- K₂PtC₂ [P-3m1, no. 164]: PBEsol lowest optical phonon at the zone centre (negative if imaginary) 54.40 cm⁻¹, mean lattice thermal conductivity at 300 K 8.111 W/(m K), lattice thermal conductivity across the c axis at 300 K 2.118 W/(m K), lattice thermal conductivity along the c axis at 300 K 20.10 W/(m K), mean lattice thermal conductivity at 300 K with a single isotope of each element 8.205 W/(m K)
- 2H-SiC, at 3 GPa: PBEsol (remark: without LO-TO splitting) top optical phonon 839 cm⁻¹ [experiment: SiC (3-layer polytype, F-43m) at ambient pressure: highest zone-centre phonon 795 cm⁻¹ (Raman)]
- AuCu₂In [P3m1, no. 156], on the lattice of AuAg2In: r2SCAN (remark: doubtful) mean Fermi velocity 9.538 10⁵ m/s
- MgGeO₂ [R-3m, no. 166]: PBEsol hole mass (harmonic mean over directions) 0.497 m_e
- IrRhAl₂ [P4/mmm, no. 123], 1 + 1 superlattice: r2SCAN volume 13.3 Å³ per atom
- zinc-blende Si₀.₅Ge₀.₅ [F-43m, no. 216]: mBJ hole mass (harmonic mean over directions) 0.189 m_e
- HfNbC₂ [I4₁/amd, no. 141]: PBEsol calculated band gap 0.00 eV
- ReSi [P213]: optB88-vdW density of states within about 0.2 eV of the Fermi level 0.644 states/eV per atom
- LaNi₂Si₂ [I4/mmm, no. 139]: PBEsol density 6.538 g/cm³, mean distance to the nearest neighbour 2.487 Å, lattice constant a 4.071 Å, lattice constant c 9.577 Å, mean distance from the Ni site to its 4 nearest neighbours 2.322 Å [experiment: a = 4.112, c = 9.712 Å (polycrystal, Guinier powder X-ray diffraction)]
- TaSiC₂ [P3m1, no. 156]: r2SCAN volume 12.3 Å³ per atom
- CsAu [Pm-3m, no. 221]: PBE calculated band gap 0.87 eV [experiment: band gap 2.5 eV]
- rock-salt MgSe [Fm-3m, no. 225]: PBEsol density 4.239 g/cm³, mean distance to the nearest neighbour 2.725 Å, lattice constant a 5.450 Å, mean distance from the Mg site to its 6 nearest neighbours 2.725 Å [experiment: density 4.21 g/cm³ (rock salt), a = 5.463 Å (powder, X-ray diffraction)]
- ordered Ga₀.₇₅Al₀.₂₅Sb [R3m, no. 160]: PBEsol elastic constant C33 104.5 GPa, elastic constant C44 27.05 GPa, Poisson's ratio (Hill average) 0.256, Vickers hardness (empirical estimate) 4.627 GPa, longitudinal speed of sound in a polycrystal 4.228 km/s, transverse speed of sound in a polycrystal 2.423 km/s
- rock-salt LaSe: PBE elastic constant C44 16.70 GPa, Drude plasma energy (mean over directions) 5.320 eV, resistivity times mean free path, ρλ (mean over directions) 12.03 10⁻¹⁶ Ω m², Poisson's ratio (Hill average) 0.299, longitudinal speed of sound in a polycrystal 4.203 km/s, transverse speed of sound in a polycrystal 2.250 km/s
- NaN₃ [R-3m, no. 166], at 10 GPa: r2SCAN mean electron mass 1.28 electron masses
- rock-salt ScSe [Fm-3m]: PBE density of states within about 0.4 eV of the Fermi level 0.630 states/eV per atom
- MgLi₂In [Fm-3m, no. 225]: PBEsol (remark: without LO-TO splitting) top optical phonon 338 cm⁻¹
- ordered TiPtGe₀.₅Si₀.₅ [P-4m2, no. 115]: PET-OMAD-S (machine-learned potential) shear modulus (Hill average) 63.88 GPa, Young's modulus (Hill average) 169.6 GPa, elastic constant C11 261.3 GPa, elastic constant C12 95.96 GPa, elastic constant C13 134.7 GPa, elastic constant C33 221.8 GPa
- Ag₂InGe [P4/mmm, no. 123]: PBEsol density of states within about 0.2 eV of the Fermi level 0.346 states/eV per atom, mean Fermi velocity 10.23 10⁵ m/s, Drude plasma energy (mean over directions) 7.904 eV, Drude plasma energy (in the basal plane) 8.164 eV, Drude plasma energy (along c) 7.356 eV, resistivity times mean free path, ρλ (mean over directions) 9.315 10⁻¹⁶ Ω m²
- NbRh [P4/mmm, no. 123]: PET-OMAD-S (machine-learned potential) shear modulus (Hill average) 75.53 GPa, Young's modulus (Hill average) 203.1 GPa, elastic constant C11 353.1 GPa, elastic constant C12 99.19 GPa, elastic constant C13 180.9 GPa, elastic constant C33 349.5 GPa
- rock-salt YAs [Fm-3m, no. 225]: PBE (remark: without LO-TO splitting) top optical phonon 177 cm⁻¹
- cubic ZrC: PBEsol (remark: without LO-TO splitting) top optical phonon 440 cm⁻¹ [experiment: zone-centre TO phonon 13 THz (zone-centre optical mode, TO and LO not distinguished)]
- Ir2P [Fm-3m]: PBE volume 14.6 Å³ per atom [experiment: volume 14.19 Å³/atom (diffraction)]
- cooperite (PtS), at 2.5 GPa: PBEsol elastic constant C33 349.2 GPa, elastic constant C44 26.26 GPa, Poisson's ratio (Hill average) 0.407, longitudinal speed of sound in a polycrystal 4.410 km/s, transverse speed of sound in a polycrystal 1.748 km/s, elastic Debye temperature 225.2 K
- Na₂HgO₂ [I4/mmm, no. 139], -4.5% biaxial strain in the (001) plane: PBE calculated smallest direct gap 1.686 eV
- fluorite-type LaH₂ [Fm-3m, no. 225], +2% biaxial strain in the (001) plane: r2SCAN resistivity times mean free path, ρλ (in the basal plane) 17.99 10⁻¹⁶ Ω m², resistivity times mean free path, ρλ (along c) 16.71 10⁻¹⁶ Ω m², energy relative to the unstrained cell 3.322 meV/atom, mean in-plane stress, positive in tension 1.785 GPa
- Ge2C [I41/amd]: PBEsol (remark: without LO-TO splitting) top optical phonon 593 cm⁻¹
- Rb₂PtS₂ [Immm, no. 71]: HSE06@PBE calculated band gap 2.38 eV
- Ti₂AgAl [I4/mmm, no. 139]: PET-OMat-S (machine-learned potential) lowest optical phonon at the zone centre (negative if imaginary) 150.2 cm⁻¹
- ordered Hf₀.₅Zr₀.₅C [P4/mmm, no. 123]: PET-OMAD-S (machine-learned potential) transverse speed of sound in a polycrystal 3.885 km/s, elastic Debye temperature 552.2 K
- Hg₃PbF₈ [Pm-3m, no. 221]: PBEsol (remark: doubtful) mean electron mass 4.81 electron masses
- ZrNb₃C₄ [Pm-3m, no. 221]: PBEsol bulk modulus 299 GPa